Computed values

At the HSE06 + SOC level, electrons in BaHfS3 in Pnma shows a (PF/τ)_max (300 K, abs(S) ≥ 100 μV/K) of 15 ×10¹⁰ W/(m K² s). At the HSE06 + SOC level, holes in TaTc in Pm-3m, #221 shows a thermoelectric power at 600 K and a carrier density of 1e+18 cm⁻³ of 8 uV/K, a thermoelectric power at 600 K and a carrier density of 1e+19 cm⁻³ of 8 uV/K, a thermoelectric power at 600 K and a carrier density of 1e+20 cm⁻³ of 8 uV/K and a thermoelectric power at 600 K and a carrier density of 1e+21 cm⁻³ of 7 uV/K. At the DFT-r2SCAN level, CuBeGaSe$_3$ in Cm, #8 shows a largest longitudinal piezoelectric stress constant of 0.21 C/m², a largest longitudinal piezoelectric charge coefficient of 1.9 pC/N, a max. shear d coefficient of 3.7 pC/N, a hydrostatic charge coefficient d$_h$ (absolute value) of 0.8 pC/N, a max. longitudinal piezo voltage constant g of 20.9 mV m/N and a highest thickness coupling coefficient k_t² of 0.3 %. At the DFT-r2SCAN level, InRhO$_3$ in Pnma, #62 (remark: has imaginary modes) shows a minimum phonon frequency (negative if imaginary) of -79 1/cm, an ω$_{max}$ of 691 1/cm and a highest longitudinal-optic mode frequency at the Brillouin zone centre of 691 1/cm. At the DFT-r2SCAN level, BaAl$_4$O$_7$ in C2/c, #15 (600 K) shows a size of cubic forces relative to harmonic forces in per cent for classical thermal motion of 20, a 4ph percentage of the scattering rate of heat-carrying modes of 13 and a percentage of κ$_{lat}$ carried by phonon coherences of 22. According to r2SCAN+rVV10, BaYCuTe$_2$Se in Cmcm, #63 (300 K) has a phonon frequency at 50% of cumulative κ$_{lat}$ (grain size 100 nm) of 43 1/cm and a phonon frequency at 90% of cumulative κ$_{lat}$ (grain size 100 nm) of 118 1/cm. According to HSE06 + SOC, MoSBr in F-43m, #216 has an intrinsic Seebeck coefficient at 900 K with DOS scattering of -972 uV/K. At the r2SCAN+U and HSE06 level, Ca$_3$Mo$_2$O$_7$ in Cc, #9 (remark: signs depend on the cell's orientation) shows a piezoelectric strain tensor component d$_{11}$ of -0.1 pC/N, a piezoelectric strain tensor component d$_{12}$ of -0.2 pC/N, a piezoelectric strain tensor component d$_{13}$ of 0.4 pC/N, a piezoelectric strain tensor component d$_{15}$ of 1.2 pC/N, a piezoelectric strain tensor component d$_{24}$ of -1.3 pC/N and a piezoelectric strain tensor component d$_{26}$ of -0.7 pC/N. According to r2SCAN+rVV10, RbCdBr$_3$ in Pnma, #62 (300 K) has a median speed of the phonons responsible for heat conduction along the hardest heat-flow direction of 1.2 km/s and a median lifetime of phonons carrying heat along the worst-conducting direction of 10 ps. According to r2SCAN and HSE06, Ba$_3$ZnRu$_2$O$_9$ in P6$_3$/mmc, #194 has an ω$_{LO}$,max of 720 1/cm. According to DFT-r2SCAN, Sr$_2$HfSnO$_6$ in P2$_1$/c, #14 has an average self-force constant of Sr of 107 N/m, an average self-force constant of Hf of 393 N/m, an average self-force constant of Sn of 441 N/m and an average self-force constant of O of 187 N/m. According to r2SCAN+rVV10, TlBa₃US₆ in R3̄c has a per-axis rms displacement of Tl atoms from equilibrium at 0 K of 0.045 Å, a per-axis rms displacement of Ba atoms from equilibrium at 0 K of 0.041 Å, a per-axis rms displacement of U atoms from equilibrium at 0 K of 0.030 Å and a per-axis rms displacement of S atoms from equilibrium at 0 K of 0.057 Å. At the r2SCAN+U level, LiFePO$_4$ in Pnma, #62 shows an average frequency weighted by the Li partial VDOS of 321 1/cm, an average frequency weighted by the Fe partial VDOS of 202 1/cm, an average frequency weighted by the P partial VDOS of 640 1/cm and an average frequency weighted by the O partial VDOS of 506 1/cm. At the r2SCAN + SOC level, electrons in the conduction band of SrTeO$_3$ in P2$_1$/c, #14 shows a thermoelectric power at 300 K and a carrier density of 1e+18 cm⁻³ of -570 uV/K, a thermoelectric power at 300 K and a carrier density of 1e+19 cm⁻³ of -372 uV/K, a thermoelectric power at 300 K and a carrier density of 1e+20 cm⁻³ of -180 uV/K and a thermoelectric power at 300 K and a carrier density of 1e+21 cm⁻³ of -42 uV/K. According to DFT-r2SCAN, YbCoGe$_2$ in Cmcm, #63 has an average frequency weighted by the Yb partial VDOS of 83 1/cm, an average frequency weighted by the Co partial VDOS of 203 1/cm and an average frequency weighted by the Ge partial VDOS of 161 1/cm. At the DFT-r2SCAN level, τ4-FeAl$_3$Si$_2$ in Pbcn, #60 shows a r.m.s. amplitude of vibration of iron parallel to the a axis at 298 K of 0.056 Å, an RMS atomic displacement (Fe, b axis, 298 K) of 0.056 Å, a square root of the c-axis mean-square displacement (MSD) of Fe at 298 K of 0.056 Å, a r.m.s. amplitude of vibration of aluminum parallel to the a axis at 298 K of 0.083 Å, an RMS atomic displacement (Al, b axis, 298 K) of 0.085 Å and a square root of the c-axis mean-square displacement (MSD) of Al at 298 K of 0.075 Å. According to DFT-r2SCAN, ZrCuSiAs-type LaMnAsO in P4/nmm, #129 has a square root of the c-axis mean-square displacement (MSD) of O at 298 K of 0.095 Å and an rms displacement of O perpendicular to c at 298 K of 0.079 Å. At the DFT-r2SCAN level, bismuth zinc oxyborate in Pba2, no. 32 (remark: without LO-TO splitting) shows a highest Γ-point phonon frequency of 1379 1/cm. According to r2SCAN+U, MnTa$_2$O$_6$ in Pbcn, #60 has a convex hull distance ΔE$_{hull}$ of 0.0 meV atom⁻¹, a density ρ of 8.00 g/cm3 and a SOC-corrected formation energy of -2.998 eV/atom. Experimentally, it has a density of 8.1 g/cm³ (tantalite). At the DFT-r2SCAN level, ZnBe$_2$S$_3$ in Fdd2, #43 shows a maximum Pockels coefficient r$_{max}$ of 0.54 pm/V, a (n³r)_max of 6.28 pm/V and a maximum n³r/ε with ε along the applied field of 0.81 pm/V. At the DFT-r2SCAN level, Pb$_2$UTeO$_8$ in P2$_1$/c, #14 (600 K) shows a size of cubic forces relative to harmonic forces in per cent for classical thermal motion of 21, a 4ph percentage of the scattering rate of heat-carrying modes of 16 and a percentage of κ$_{lat}$ carried by phonon coherences of 32. According to r2SCAN and r2SCAN+rVV10, gamma-Hf(H$_2$PO$_4$)(PO$_4$)·2H$_2$O (remark: signs depend on the cell's orientation) has a bare electronic contribution to r$_{43}$ of 0.04 pm/V, a bare electronic contribution to r$_{22}$ of 0.18 pm/V, a bare electronic contribution to r$_{52}$ of 0.01 pm/V, a bare electronic contribution to r$_{12}$ of -0.08 pm/V, a bare electronic contribution to r$_{32}$ of 0.04 pm/V and a bare electronic contribution to r$_{61}$ of -0.08 pm/V. At the DFT-HSE06 level, the Te 3d5/2 core level of AgMg$_2$GaTe$_4$ in I-42m, #121 shows an electron binding energy with the valence band edge E$_v$ taken as zero of 568.85 eV. At the r2SCAN+U level, VF2 in P42/mnm (at 300 K) shows a κ$_L$ of 14 W/m-K, a k$_L$ (no isotope scattering) of 14 W/m-K, a lattice thermal conductivity at a grain size of 100 nm of 10 W/m-K, a phonon thermal diffusivity of 5.0 mm²/s, a constant-volume volumetric heat capacity ρc_v of 2.77 MJ/(m³ K) and an anharmonic linewidth/frequency (heat-capacity-weighted, %) of 1.5. At the r2SCAN + SOC level, electrons in the conduction band of NaCl-type PrP (remark: The undoped crystal's own electrons and holes change the coefficient by 10 μV/K or more up to 10²⁰ per cm³ at 300 K, up to 10²⁰ at 600 K and up to 10²⁰ at 900 K, and the second set's often at heavier doping and lower temperature too. Those values hang on the overlap, and on giving electrons and holes the same relaxation time. r2SCAN can close a real gap. In the DFT code and without spin-orbit coupling, HSE06 gives these bands no gap) shows a thermoelectric power at 900 K and a carrier density of 1e+18 cm⁻³ of -9 uV/K, a thermoelectric power at 900 K and a carrier density of 1e+19 cm⁻³ of -10 uV/K, a thermoelectric power at 900 K and a carrier density of 1e+20 cm⁻³ of -18 uV/K and a thermoelectric power at 900 K and a carrier density of 1e+21 cm⁻³ of -49 uV/K. At the r2SCAN+rVV10 and r2SCAN level, Mg$_4$Te$_3$S in Pmn2$_1$, #31 shows a Fröhlich coupling constant α for electrons of 0.627, a binding energy of the electron polaron of 25 meV, a polaron mass for electrons of 0.25 mₑ, an α$_h$ of 1.40, an E$_b$ (hole polaron) of 56 meV and a m* (hole polaron) of 1.2 mₑ. According to DFT-r2SCAN, Sm$_3$NiAlS$_7$ in P6$_3$, #173 (remark: without LO-TO splitting) has a highest Γ-point phonon frequency of 482 1/cm. At the r2SCAN and r2SCAN+rVV10 level, Mg$_2$In$_2$Se$_5$ in P-3m1, #164 shows a static relative permittivity of 12.0. At the HSE06 + SOC level, electrons in the conduction band of BaMgSi in P4/nmm, #129 shows a thermoelectric power at 600 K and a carrier density of 1e+18 cm⁻³ of 23 uV/K, a thermoelectric power at 600 K and a carrier density of 1e+19 cm⁻³ of 22 uV/K, a thermoelectric power at 600 K and a carrier density of 1e+20 cm⁻³ of 11 uV/K and a thermoelectric power at 600 K and a carrier density of 1e+21 cm⁻³ of -31 uV/K. According to r2SCAN + SOC, holes in Cu$_2$InGaTe$_4$ in I-4, #82 (remark: The undoped crystal's own electrons and holes change the coefficient by 10 μV/K or more up to 10¹⁸ per cm³ at 600 K and up to 10¹⁹ at 900 K, and the second set's often at heavier doping and lower temperature too. Those values, of which some even have their sign reversed, hang on the gap, and on giving electrons and holes the same relaxation time. r2SCAN usually makes a gap too narrow. HSE06 gives these bands a gap of 1.00 eV) has a thermoelectric power at 300 K and a carrier density of 1e+18 cm⁻³ of 439 uV/K, a thermoelectric power at 300 K and a carrier density of 1e+19 cm⁻³ of 248 uV/K, a thermoelectric power at 300 K and a carrier density of 1e+20 cm⁻³ of 93 uV/K and a thermoelectric power at 300 K and a carrier density of 1e+21 cm⁻³ of 34 uV/K. According to PBEsol+U, GdFeO3-type YTiO$_3$ has a static relative permittivity of 19.7. When it is measured, the static permittivity is 13.7 (orthorhombic GdFeO3-type perovskite, single crystal, along c, 25 K, far-infrared spectroscopic ellipsometry). According to r2SCAN+U, Sr$_3$LaMnCrO$_8$ in Amm2, #38 has a r.m.s. amplitude of vibration of oxygen parallel to the a axis at 298 K of 0.082 Å, an RMS atomic displacement (O, b axis, 298 K) of 0.083 Å and a square root of the c-axis mean-square displacement (MSD) of O at 298 K of 0.080 Å.